Simulation summary

DFT-r2SCAN predicts that Be2TcN3 in P63/mmc has a formation energy per atom of -0.83 eV per atom.
DFT-r2SCAN gives SrMoTeO6 in P-421m a formation energy per atom of -2.10 eV per atom.
HSEsol gives AlMg2AgS4 in #62 a formation energy per atom of -1.23 eV per atom.
DFT-r2SCAN gives Ag3Sr2BaP3 in #193 a formation energy per atom of -0.88 eV per atom.
DFT-PBE predicts that Al2YLuO6 in #26 has a formation energy per atom of -3.27 eV per atom.
DFT-r2SCAN predicts that VRb2OF4 in #99 has a formation energy per atom of -3.09 eV per atom.
DFT-PBE predicts that RbBF4 in F-43m has a formation energy per atom of -2.95 eV per atom. As measured, RbBF4 (Pnma) has a formation enthalpy of -1880 kJ/mol (298.15 K, National Bureau of Standards critical evaluation of thermochemical measurements).
r2SCAN+U+rVV10 predicts that MnLi4Cl5 in #129 has a formation energy per atom of -1.78 eV per atom.
r2SCAN+U gives lanthanum dititanate (La2Ti2O7) in #139 a formation energy per atom of -3.58 eV per atom.
DFT-r2SCAN gives Ni2FeMn in #123 a formation energy per atom of -0.14 eV per atom.
HSEsol gives ZnAl2Sb2Te in Imm2 a formation energy per atom of -0.35 eV per atom.
DFT-r2SCAN predicts that LiBeOF in P-3m1 has a formation energy per atom of -2.98 eV per atom.
DFT-PBE gives Th3Rb4O8 in #166 a formation energy per atom of -2.64 eV per atom.
DFT-PBEsol gives sodium lutetium double tungstate (NaLuW2O8) in #15 a formation energy per atom of -2.55 eV per atom.
r2SCAN+rVV10 predicts that Na2CrSe2 in Immm has a formation energy per atom of -0.97 eV per atom.
r2SCAN+U predicts that Mn3NaO6 in #11 has a formation energy per atom of -1.90 eV per atom.